How well do first-principles methods describe C6H2Cl3I (P21/c)?

Volume
- calculated, r²SCAN+rVV10: 16.82 Å³/atom
- measured: 17.20 Å³/atom (90 K, diffraction)